Simulation summary

formula & space group & case & measured & functional & remark & result \\
\hline
rhombohedral SrTi(BO₃)₂ & R-3 & (10-14) slab & - & DFT-r2SCAN & - & ionization potential (IP) 6.5 eV \\
chalcopyrite LiGaTe₂ & - & (1 1 0) slab & - & DFT-r2SCAN & - & ionization potential (IP) 5.8 eV \\
triclinic Hg₂Mo₂O₇ & P-1 & - & - & DFT-HSE06 & - & calculated band-gap energy 3.0 eV \\
trigonal PbSiTe₃ & P-31m & (0001) slab & - & r²SCAN+rVV10 & - & WF 5.4 eV \\
orthorhombic V₅GaC₂ & Immm & - & - & DFT-r2SCAN & - & density 6.39 g/cm3; E_compound − E_competing phases 48 meV/atom; cohesive energy per atom 5.66 eV/atom; D(E_F) 0.39 per eV per atom \\
LaSbS3 & Pna21 & - & - & DFT-r2SCAN & - & density 4.61 g/cm3; E_compound − E_competing phases 51 meV/atom; cohesive energy per atom 4.43 eV/atom \\
orthorhombic HfTiSb & Pnma & - & - & DFT-r2SCAN & - & net magnetization 0.0 μB per atom \\
V2Al & Fmmm & - & - & DFT-r2SCAN & the magnetic order is undecided & net magnetization 0.0 μB per atom \\
TaW3 & Fm-3m & (331) surface & - & DFT-r2SCAN & - & surface energy per unit area 3.7 J m-2 \\
orthorhombic TiSnSb & Fddd & - & - & DFT-r2SCAN & - & net magnetization 0.0 μB per atom \\
monoclinic Sr₂MgTeO₆ & C2/m & - & - & diffusion Monte Carlo on cohesion (with LDA's fixed nodes) & - & cohesive energy E_coh from diffusion quantum Monte Carlo 4.798 eV/atom \\
triclinic Li₇W₅O₁₆ & P1 & - & - & r²SCAN linear response & - & Weiss constant θ from linear-response J_ij -15 K \\
tetragonal Cr₄Al₃ & I4/mmm & - & - & DFT-r2SCAN & - & calculated band-gap energy 0.0 eV \\
hexagonal YN & P6₃/mmc & - & - & r²SCAN+rVV10 & - & compression modulus 140 GPa \\
proustite (Ag₃AsS₃) & - & - & optical gap 2.01 eV (with the transitions taken as indirect, at an unstated temperature, from a Tauc plot) & DFT-r2SCAN & - & calculated band-gap energy 1.3 eV \\
ZrNiSn half-Heusler & - & - & - & DFT-r2SCAN & - & net magnetization 0.0 μB per atom \\